Computed values

Compound  Space group  System  Method  Remark  Result  observed
YSc2GaN4  Pmm2  -  HSE06  -  calculated bandgap energy 3.53 eV  -
zinc-blende BP  F-43m  -1.6% uniaxial strain along [001]  LDA  -  calculated E_g^dir 3.219 eV  BP (F-43m): smallest direct gap 4.25 eV (film, photo- and electroreflectance)
2H-CuAlO2  -  -4.5% uniaxial strain along [1-100]  PBEsol  -  volume 9.6 Å^3/atom  unstrained CuAlO2 (P63/mmc): volume 9.99 Å³/atom (diffraction)
Sr4PbTe3Se2  Cm  -  HSE06  -  calculated bandgap energy 2.38 eV  -
Rb5HBr3F  Cm  -  r2SCAN+SOC  -  formation energy per atom -1.83 eV atom⁻¹  -
Si2CGe  P63mc  -1.5% biaxial strain in the (0001) plane  r²SCAN  -  unit cell dimension a 3.407 Å; cell length c 11.83 Å; ρ 3.930 g cm⁻³; mean NN distance 2.030 Å; shortest Si–X distance (X in the first shell) 1.914 Å; maximum first-shell Si–neighbour separation r_max 2.040 Å  -
RbNaPtC2  P3m1  -  AM05  -  volume 23.4 Å^3/atom  -
ZnGa2SiAs4  I-42m  -1% biaxial strain in the (100) plane  HSE06  -  cell length c 11.04 Å; ρ 5.014 g cm⁻³; mean NN distance 2.394 Å; shortest Si–X distance (X in the first shell) 2.359 Å; maximum first-shell Si–neighbour separation r_max 2.359 Å; lattice strain perpendicular to the (100) planes 0.856 %  -
ZrTaW2Si2  Fmm2  -  revTPSS  doubtful: it includes the strain energy of another functional's geometry  formation energy per atom -0.43 eV atom⁻¹  -
Mg3N2  P6_3/mmc  -1.5% biaxial strain in the (0001) plane  SevenNet-0 (machine-learned potential)  without LO-TO splitting  highest Γ-point phonon frequency 654 cm⁻¹  -
Sr2Ni2Ru2Si3Ge  C2  +1.5% biaxial strain in the (001) plane  r²SCAN  -  unit cell dimension a 5.793 Å; lattice parameter b 11.05 Å; cell length c 5.673 Å; ρ 5.961 g cm⁻³; mean NN distance 2.518 Å; shortest Ru–X distance (X in the first shell) 2.330 Å  -
YZnNiGe2  F222  -  HSE06  -  mean density of states in a window of roughly ±0.4 eV centred on E_F 0.182 states/eV per atom  -